{"compound": "MgTlH3", "space_group": "No. 221", "system": "+2% biaxial strain in the (110) plane", "method": "PET-OMAD-S (machine-learned potential)", "cell volume per atom [Å³/atom]": 13}
{"compound": "ordered In0.5Ga0.5P", "space_group": "No. 156", "method": "GFN1-xTB (tight binding)", "cell volume per atom [Å³/atom]": 24}
{"compound": "GaAlNAs", "space_group": "No. 25", "system": "-3% uniaxial strain along [001]", "method": "PET-OMAD-S (machine-learned potential)", "cell volume per atom [Å³/atom]": 16}
{"compound": "PdNi3Si4", "space_group": "No. 6", "method": "PBEsol", "cell volume per atom [Å³/atom]": 13}
{"compound": "MnFe3", "space_group": "No. 123", "method": "PBEsol", "cell volume per atom [Å³/atom]": 11}
{"compound": "AuAlTeSe", "space_group": "Pmm2", "method": "PBE+D3(BJ)", "cell volume per atom [Å³/atom]": 24}
{"compound": "KLaSn2O6", "space_group": "P4/mmm", "system": "at 7.5 GPa", "method": "CHGNet 0.3.0 (machine-learned potential)", "cell volume per atom [Å³/atom]": 13}
{"compound": "GeBi2I2", "space_group": "No. 166", "method": "r²SCAN+rVV10", "cell volume per atom [Å³/atom]": 34}
{"compound": "PdCoSe2", "space_group": "R-3m", "system": "+1.2% biaxial strain in the (0001) plane", "method": "PBE", "cell volume per atom [Å³/atom]": 19}
{"compound": "Ba2ZrRuO6", "space_group": "No. 225", "method": "SevenNet-0 (machine-learned potential)", "cell volume per atom [Å³/atom]": 14}
{"compound": "CoFe", "space_group": "Pm-3m", "method": "EAM (force field)", "cell volume per atom [Å³/atom]": 11, "experiment": "volume = 11.66 Å³/atom (diffraction)"}
{"compound": "ordered BaZr0.5Ti0.5O3", "space_group": "No. 225", "system": "+1.6% biaxial strain in the (110) plane", "method": "rigid-ion Morse (force field)", "cell volume per atom [Å³/atom]": 14}